In4AlAs4Sb in R3m, +2.25% shear strain between [1-100] and [11-20]
functional: GW (G₀W₀@r2SCAN)
remark: doubtful: the result may have an error that comes from the set-up or the analysis
theoretical VBM–CBM gap: 0.55 eV

TaWMo2As4 in Pmm2
functional: DFT-HSE06
theoretical VBM–CBM gap: 0.00 eV

rhombohedral ordered Mg$_{0.5}$Hg$_{0.5}$S in R3m
functional: HSE12
theoretical VBM–CBM gap: 2.02 eV

rhombohedral NiFe$_2$Pt in R$\bar{3}$m
functional: PBEsol+DMFT
theoretical VBM–CBM gap: 0.00 eV

tetragonal PbSrCl$_4$ in P4/mmm
functional: DFT-r2SCAN
theoretical VBM–CBM gap: 3.73 eV

rhombohedral PbCs$_2$S$_2$O$_8$ in R$\bar{3}$m
functional: DFT (LDA)
theoretical VBM–CBM gap: 4.18 eV

trigonal BS (boron monosulfide) in P$\bar{3}$m1
functional: evGW0@r2SCAN
theoretical VBM–CBM gap: 3.58 eV
lab value: BS (rhombohedral (r-BS), R-3m): optical gap 3.1 eV (powder, absorption onset at 400 nm, p-type, UV-vis absorption)

PbSe2 in I4/mcm
functional: sX-LDA
theoretical VBM–CBM gap: 0.00 eV

orthorhombic AlCuTi$_2$ in Pmmm
functional: DFT (LDA)
theoretical VBM–CBM gap: 0.00 eV

trigonal Cu$_2$Cd$_2$Ca$_3$As$_4$ in P$\bar{3}$m1, -2.25% equibiaxial strain in (11$\bar{2}$0), other strain components zero
functional: HISS
theoretical VBM–CBM gap: 1.09 eV

orthorhombic In$_2$SbAsS$_6$ in Pmn2$_1$
functional: TASK
theoretical VBM–CBM gap: 1.89 eV

hexagonal InRbPH in P6$_3$mc
functional: DFT-HSE06
theoretical VBM–CBM gap: 2.07 eV

GeSi4 in Imma
functional: DFT-HSE06
theoretical VBM–CBM gap: 1.07 eV
lab value: Si0.8Ge0.2 (alloy, amorphous): optical gap 1.62 eV (film, hydrogenated (a-Si1-xGex:H), glow discharge)

Pt3Al in Pm-3m, -1.5% uniaxial strain along [111]
functional: DFT-HSE06
theoretical VBM–CBM gap: 0.00 eV

monoclinic PbV$_2$O$_6$ (lead metavanadate) in C2/m
functional: DFT-HSE06
theoretical VBM–CBM gap: 3.44 eV
lab value: PbV2O6 (Pnma): band gap 2.6 eV

YLuAl2O6 in R-3
functional: r2SCAN+rVV10
theoretical VBM–CBM gap: 5.07 eV